Calculated properties

Calculations on MoSn2SSe5 (space group P3m1, no. 156) with r2SCAN+rVV10 yield an average DOS within approximately ±0.2 eV of the Fermi level of 0.252 states/eV per atom.
Calculations on Zr3Nb3Ir2 (space group Pmm2, no. 25) with DFT-r2SCAN yield an average volume per atom of 18.3 A^3/atom.
With DFT-PBEsol, we obtain for Ca5Pb4Al (space group P4/mmm, no. 123) (under 0.5 GPa) an average DOS within approximately ±0.2 eV of the Fermi level of 0.389 states/eV per atom.
Calculations on Ir5Ru7 (space group P3m1, no. 156) with SevenNet-0 (machine-learned potential) yield a formation energy of 0.01 eV per atom.
With DFT-r2SCAN, we obtain for Al4NP2Sb (space group Amm2, no. 38) (applied [010]–[001] shear of +1.5%) a calculated energy band gap of 0.00 eV.
Calculations on Cu2PbAs2 (space group I-42d) with MS2 yield an average volume per atom of 21.1 A^3/atom.
With DFT (LDA), we obtain for TaNi6Ga (space group P4/mmm, no. 123) (remark: doubtful: it includes the strain energy of another functional's geometry) a formation energy of -0.40 eV per atom.
Calculations on SrCaSe4 (space group C2/m, no. 12) with DFT-PBEsol yield an average DOS within approximately ±0.2 eV of the Fermi level of 0.422 states/eV per atom, a Hill shear modulus of 12.69 GPa, a polycrystalline Young's modulus (Hill) of 35.01 GPa, a Poisson's ratio from the Hill-averaged bulk and shear moduli of 0.379, a longitudinal sound velocity vl (polycrystalline) of 3.822 km s⁻¹ and an aggregate shear-wave velocity VS of 1.686 km s⁻¹.
Calculations on BaHfAs2O8 (space group P-3m1, no. 164) with DFT-HSE06 yield an average volume per atom of 16.3 A^3/atom.
With MACE-MPA-0 (machine-learned potential), we obtain for FePt3Ni12 (space group P4/mmm, no. 123) a lowest zone-center optical phonon frequency (negative if imaginary) of 66.65 cm-1.
With DFT-PBEsol, we obtain for Mn2NiIn3 (space group P4/mmm) (+3% biaxial strain in the (110) plane, other dimensions held) a magnetic moment of 1.07 μ_B/atom.
Experimentally, MnGeO3 (Pbca) has a volume of 12.07 Å³/atom (diffraction). With DFT-r2SCAN, we obtain for MnGeO3 (space group R32, no. 155) (remark: not the ground state) an average volume per atom of 10.3 A^3/atom.
As measured, C10H8 (P21/c) at ambient pressure has a band gap of 5.0 eV (lower end of the quoted range of measured gaps). Calculations on C10H8 (space group P21/c, no. 14) (under 1 GPa) with non-SCC DFTB+LJ (tight binding) yield a calculated Eg^dir of 3.691 eV.
With DFT-HSE06, we obtain for AgCuHgGeTe4 (space group Ama2) (remark: doubtful: it includes the strain energy of another functional's geometry) a formation energy of -0.13 eV per atom.
With r2SCAN+rVV10, we obtain for C6H12N2PdS4 (space group P-1, no. 2) (under 4.5 GPa) a harmonic average of the effective mass of holes over crystal directions of 2.076 m₀.
With MS0, we obtain for TiNi6Si (space group P4/mmm, no. 123) an average DOS within approximately ±0.2 eV of the Fermi level of 0.480 states/eV per atom.